Calculated properties

## NiAs-type MgSe [P63/mmc], -1.5% biaxial strain in the (0001) plane
AM05 results
V/N: 20.3 A^3/atom

## CuNiRu [P4mm]
PBEsol+DMFT results
largest screened d-shell local moment in the paramagnetic phase: 0.321 μB
largest instantaneous d-electron local moment: 1.597 μB
m*/m_band: 1.614

## CaClInS [R3m]
DD-PBE0 results
calculated Eg: 3.39 eV

## ScAlN2 [P-3m1]
r²SCAN results
remark: without LO-TO splitting
top zone-centre optical mode: 772 cm⁻¹

## MnPt10W [C2/m]
HSE06 results
remark: not the ground state
net magnetization: 0.54 Bohr magnetons per atom

## CaAlIn [I4/mmm]
PET-OMat-S (machine-learned potential) results
remark: without LO-TO splitting
top zone-centre optical mode: 238 cm⁻¹

## Al2As3Ga [Cmc21]
B3LYP results
calculated smallest valence-to-conduction band gap at the same k-point: 2.453 eV

## Bi4Hg2SiSn [I-4]
r²SCAN results
ΔHf: 0.19 eV per atom

## CdB2SiO6 [R-3]
evGW0@r²SCAN results
calculated Eg: 6.99 eV

## Mo3Nb4Ta [P4/mmm]
r²SCAN results
room-temperature resistivity: 9.6 μΩ cm

## ordered Rb0.8Cs0.2H [R-3m]
r²SCAN+D4 results
remark: without LO-TO splitting
top zone-centre optical mode: 759 cm⁻¹

## As2Pd2Sr [Fmmm]
LDA results
V/N: 18.9 A^3/atom

## Ge2Ta [Fddd]
PET-OMat-S (machine-learned potential) results
V/N: 16.5 A^3/atom
experiment: Ge2Ta (P6222): volume 15.79 Å³/atom (diffraction)

## PtSe2Te2Zr [P3m1]
rVV10 results
V/N: 26.6 A^3/atom

## CsF6KSe [P312]
PBEsol+D3(BJ) results
calculated smallest valence-to-conduction band gap at the same k-point: 4.570 eV

## ZnV2O6 [C2], +1.8% shear strain between [010] and [001]
BLYP results
calculated Eg: 2.38 eV
experiment: unstrained ZnV2O6 (C2/m): band gap 2.09 eV (powder, diffuse reflectance)

## Ag2Br3Cl2Cs3 [I4/mmm]
MACE-MPA-0 (machine-learned potential) results
elastic constant C11: 15.93 GPa
elastic constant C12: 23.23 GPa
elastic constant C13: 7.69 GPa
elastic constant C33: 27.29 GPa
elastic constant C44: 2.72 GPa

## zinc-blende BP [F-43m], -1.2% biaxial strain in the (111) plane
HSE06 results
calculated Eg: 1.97 eV
experiment: unstrained BP (zincblende, F-43m): band gap 2.1 eV (300 K)

## CuIn3Ni2 [Cmmm]
GGA-PBEsol results
ΔHf: -0.17 eV per atom

## AuCuLiPSe4 [I-4]
SCAN0 results
calculated Eg: 2.31 eV

## F6PbZn [R-3]
MACE-MPA-0 (machine-learned potential) results
lowest zone-center optical phonon frequency (negative if imaginary): 103.3 cm⁻¹

## AsIn2N [P3m1], +3% biaxial strain in the (10-10) plane, other dimensions held
PET-MAD-S 1.6 (machine-learned potential) results
strain energy: 21.30 meV atom⁻¹
mean biaxial stress (tension positive): 4.962 GPa

## CdP2Sn chalcopyrite, +2.25% shear strain between [001] and [100]
MACE-MPA-0 (machine-learned potential) results
strain energy: 1.138 meV atom⁻¹
shearing stress (τ): 0.619 GPa

## ordered Ge0.5Si2.5C [Pmm2], +2.4% uniaxial strain along [100]
HSE06 results
remark: doubtful
calculated Eg: 0.28 eV

## Ba2GeHg [Fm-3m]
HSE06 results
remark: doubtful
calculated Eg: 0.28 eV

## K3NaTe4O10 [Pm]
r²SCAN+D3(BJ) results
lowest zone-center optical phonon frequency (negative if imaginary): -109.8 cm⁻¹
mean electronic dielectric constant ε∞: 3.018
n_avg (long-wavelength limit, mean over directions): 1.737

## GeSi2 [P3m1], +2.4% uniaxial strain along [0001]
GGA-PBEsol results
calculated smallest valence-to-conduction band gap at the same k-point: 1.222 eV

## AlAuS2 [Pccm]
PET-OMat-S+D3(BJ) (machine-learned potential) results
V/N: 21.6 A^3/atom

## CoNaO2 [P4/nmm]
HISS results
remark: not the ground state
max. atomic spin moment ms: 2.998 μB

## CdMgS4Zn2 [P-42m]
r²SCAN results
static k value: 8.1

## ordered Hf0.5Zr0.5O2 [P-4m2]
PET-OMAD-S (machine-learned potential) results
V/N: 11.0 A^3/atom

## As2PRbSr3Zn [Pmm2]
HSE06 results
ΔHf: -0.73 eV per atom